Within r²SCAN, trigonal Zn2Cu2Mg3P4 [P-3m1] (-2.4% uniaxial strain along [11-20], other dimensions held) is found to have a DOS near EF (about ±0.4 eV) of 0.057 states/eV per atom, an E_strain of 5.643 meV/atom and a tension-positive uniaxial stress of -4.750 GPa.
Within SevenNet-l3i5 (machine-learned potential), orthorhombic ThOF2 [Pmmn] is found to have a volume of 13 Å3/atom.
monoclinic Mo2TaS3Se3 [Cm] was studied in HSE06+D3(BJ), where its volume equals 18 Å3/atom.
HfSn2WSe8 [P3m1] was studied in r2SCAN+rVV10, where its volume equals 25 Å3/atom.
tetragonal Be5Hg2S7 [I-4m2] was studied in HSE, where its enthalpy of formation equals -0.9 eV atom⁻¹.
Within r²SCAN, tetragonal GaNiSe2 [P-4m2] (at 6 GPa) is found to have a unit-cell parameter a of 3.731 Å, a unit-cell parameter c of 5.594 Å, a D_calc of 6.108 g cm⁻³, a ⟨dNN⟩ of 2.301 Å, a shortest center-to-vertex distance in the Ga coordination polyhedron of 2.398 Å and a largest Ga–ligand distance in the first coordination shell of 2.398 Å.
In the lab, unstrained BTe3O3F15 (P63/m) shows a volume of 15.40 Å³/atom (diffraction). Within rVV10, hexagonal BTe3O3F15 [P6_3/m] (+3% biaxial strain in the (0001) plane) is found to have a volume of 15 Å3/atom.
triclinic CdCu2SiSeS3 [P1] was studied in SevenNet-l3i5 (machine-learned potential), where its frequency of the lowest Γ-point optical mode (negative values denote imaginary frequencies) equals 53.59 cm^-1.
tetragonal ZnLiBN2 [I-4m2] was studied in GGA-PBEsol, where its directionally averaged hole effective mass (harmonic mean) equals 0.851 mₑ, its polycrystalline shear modulus in the Voigt-Reuss-Hill approximation equals 27.09 GPa, its Young's modulus (Voigt–Reuss–Hill average) equals 74.46 GPa, its second-order elastic constant C11 equals 134.2 GPa and its second-order elastic constant C12 equals 53.88 GPa.
tetragonal InHg2Y2 [P4/mbm] (-1.5% biaxial strain in the (100) plane) was studied in MS-B86bl, where its DOS near EF (about ±0.2 eV) equals 0.609 states/eV per atom.
Within GGA-PBEsol, orthorhombic MnTl2FCl3 [Immm] (remark: not the ground state) is found to have a directionally averaged hole effective mass (harmonic mean) of 0.800 mₑ, a polycrystalline shear modulus in the Voigt-Reuss-Hill approximation of 7.79 GPa, a Young's modulus (Voigt–Reuss–Hill average) of 21.70 GPa, a largest atomic spin magnetic moment of 4.188 μB, a ν_VRH of 0.393 and a polycrystalline longitudinal sound velocity of 2.752 km s⁻¹.
Ti3VS3Se5 [P3m1] (+1.5% uniaxial strain along [1-100]) was studied in r2SCAN+D3(BJ), where its computed band gap equals 0.0 eV.